DFT results

With PBE+U, we obtain for rhombohedral In1 O4 Sc1 Zn1 in R3m a hole mass (harmonic mean over directions) of 0.729 m_e.

Calculations on rhombohedral Cd1 O3 Si1 in R32 with PBE yield a calculated smallest direct gap of 2.269 eV. Measurements on Cd1 O3 Si1 (P21/c) find a band gap of 5.1 eV (powder, 10 K, synchrotron UV-VUV luminescence excitation edge).

Calculations on bcc Cr (at 3 GPa) with PBEsol yield a calculated band gap of 0.00 eV. As measured, Cr (bcc, Im-3m) at ambient pressure has a band gap of 0 eV (a metal, no gap).

With PBEsol, we obtain for orthorhombic Cd1 Cl2 in Pbcn a volume of 23.9 Å³/atom. Experimentally, Cd1 Cl2 (R-3m) has a volume of 24.94 Å³/atom (diffraction).